Calculated properties

Formula; Space group; System; Functional; Remark; Result; experimental value
CSc₂; P-3m1; -; r²SCAN; -; "density of states within about 0.2 eV of the Fermi level 0.769 states/eV per atom; mean Fermi velocity 2.203 10⁵ m/s"; -
Pt₆CrV; P4/mmm; -; PBEsol; -; "density of states within about 0.2 eV of the Fermi level 0.949 states/eV per atom; spin polarisation near the Fermi level 55.04 %; shear modulus (Hill average) 121.3 GPa; Young's modulus (Hill average) 316.4 GPa; elastic constant C11 450.6 GPa; elastic constant C12 148.9 GPa"; -
L12 FeNi₃; -; -; PBEsol+SOC; -; "density of states within about 0.2 eV of the Fermi level 0.766 states/eV per atom; largest spin moment on one atom 2.857 μB; largest orbital moment on one atom, in size 0.056 μB"; ordered moment 2.75 μB (for Fe, neutron diffraction)
In₂RhV₅; P-4m2; under +1.5% shear between [100] and [001]; PBEsol; -; "density of states within about 0.2 eV of the Fermi level 0.764 states/eV per atom; energy relative to the unstrained cell 0.358 meV/atom; shear stress 0.578 GPa"; -
Fe₃WTi₂; P4/mmm; -; BEEF-vdW; -; "density of states within about 0.2 eV of the Fermi level 0.638 states/eV per atom; spin polarisation near the Fermi level 54.00 %; largest spin moment on one atom 1.196 μB"; -
NiPt₄Fe₄; I4/mmm; at 8 gigapascals; HSE12; -; "density of states within about 0.2 eV of the Fermi level 0.312 states/eV per atom; spin polarisation near the Fermi level -41.12 %; largest spin moment on one atom 3.463 μB"; -
Ga₂TeS; P4/mmm; lattice fixed to that of Al₂TeS; PBEsol; -; "density of states within about 0.2 eV of the Fermi level 0.334 states/eV per atom; mean Fermi velocity 8.903 10⁵ m/s"; -
BiInAg; R3m; -; r²SCAN+rVV10; -; density of states within about 0.2 eV of the Fermi level 0.363 states/eV per atom; -
IrB; Cmcm; +3% biaxial strain in the (010) plane, other dimensions held; PBEsol+D3(BJ)+SOC; -; "density of states within about 0.2 eV of the Fermi level 0.117 states/eV per atom; energy relative to the unstrained cell 36.30 meV/atom; mean in-plane stress, positive in tension 17.04 GPa"; -
Ta₂HfSiC₄; P3m1; -; LAK; -; density of states within about 0.2 eV of the Fermi level 0.184 states/eV per atom; -
NiMo2Si2; C2/m; -; r²SCAN; -; density of states within about 0.2 eV of the Fermi level 0.438 states/eV per atom; -
TiTa₃C₂Si₂; P3m1; -; HSEsol; -; density of states within about 0.2 eV of the Fermi level 0.310 states/eV per atom; -
nickeline (NiAs); -; +1.5% biaxial strain parallel to (0001); r²SCAN+SOC; -; "density of states within about 0.2 eV of the Fermi level 0.542 states/eV per atom; mean Fermi velocity 5.617 10⁵ m/s"; -
NiV; Amm2; -; MS-B86bl; -; density of states within about 0.2 eV of the Fermi level 1.374 states/eV per atom; -
CaBe2Ge2-type Co₂UP₂; -; -; r²SCAN; -; "density of states within about 0.2 eV of the Fermi level 0.428 states/eV per atom; spin polarisation near the Fermi level 54.77 %; shear modulus (Hill average) 93.53 GPa; Young's modulus (Hill average) 240.7 GPa; elastic constant C11 314.5 GPa; elastic constant C12 106.8 GPa"; -
HfCo₂Ge₂; I4/mmm; -; r²SCAN; -; density of states within about 0.2 eV of the Fermi level 0.522 states/eV per atom; -
B2 MoW; -; -1% biaxial strain parallel to (001); TPSS; -; "density of states within about 0.2 eV of the Fermi level 0.512 states/eV per atom; mean Fermi velocity 6.440 10⁵ m/s; energy relative to the unstrained cell 5.685 meV/atom; mean in-plane stress, positive in tension -5.909 GPa"; -
CuRhCa₃; P2₁/m; -1.6% biaxial strain parallel to (100); AM05; doubtful; density of states within about 0.2 eV of the Fermi level 0.377 states/eV per atom; -
Pt4BSi; C2/m; -; PBEsol; -; density of states within about 0.2 eV of the Fermi level 0.144 states/eV per atom; -
B2 VRu; Pm-3m; at 8 GPa; vdW-DF-cx; -; "density of states within about 0.2 eV of the Fermi level 1.573 states/eV per atom; mean Fermi velocity 3.159 10⁵ m/s"; -
ZrCuP₂; P4/nmm; at 3 gigapascals; r²SCAN; -; density of states within about 0.2 eV of the Fermi level 0.307 states/eV per atom; -
NiPd₂WGe₂; P-4m2; -; AM05; -; density of states within about 0.2 eV of the Fermi level 0.987 states/eV per atom; -
HfCoNiSi2; Cccm; +2.4% biaxial strain in the (001) plane; AM05; -; density of states within about 0.2 eV of the Fermi level 0.625 states/eV per atom; -
Al4N2AsP; P3m1; at 10 GPa; PBEsol; -; density of states within about 0.2 eV of the Fermi level 0.213 states/eV per atom; -